{"formula": "Mg₂C₃", "sg": "No. 12", "case": "(100) surface plane, slab thickness = 18.6 Å", "xc": "N12-SX", "calculated minimum direct band gap [eV]": 2.019}
{"formula": "Y₄BiS₃", "sg": "No. 65", "xc": "PBEsol", "mean density of states in a window of roughly ±0.4 eV centred on EF [states/eV per atom]": 0.377}
{"formula": "CaLaSi₂", "sg": "No. 63", "xc": "BLYP", "remark": "doubtful: it includes the strain energy of another functional's geometry", "formation energy per atom [eV per atom]": -0.57}
{"formula": "TlHgCl₃", "sg": "No. 62", "case": "(010) surface plane, slab thickness = 8.6 Å", "xc": "PBEsol", "calculated energy band gap [eV]": 2.83, "measured": "bulk TlHgCl3 (Pnma): band gap = 2.74 eV (single crystal, 292 K, optical absorption edge)"}
{"formula": "KScTi₂O₆", "sg": "No. 15", "case": "(001) surface plane, slab thickness = 11.7 Å", "xc": "PBEsol", "calculated energy band gap [eV]": 3.55}
{"formula": "CsCl-type LaTl", "sg": "No. 221", "case": "(110) surface plane, slab thickness = 5.5 Å", "xc": "HSE06", "vacuum work function [eV]": 3.00}
{"formula": "In₅Ga₃As₈", "sg": "No. 146", "case": "Hg-on-Ga substitution (Hg_Ga), 1 out of 6", "xc": "r2SCAN", "lattice parameter along the a axis [Å]": 10.31, "c [Å]": 12.63, "average of the 4 shortest interatomic distances from the doping site [Å]": 2.701, "ΔV/V (per-atom volumes) [%]": 0.839}
{"formula": "Sb₂AsS₂", "sg": "No. 12", "xc": "r2SCANh", "calculated largest energy gap near the Fermi level [eV]": 0.717, "calculated E_LUMO − E_HOMO [eV]": 0.717}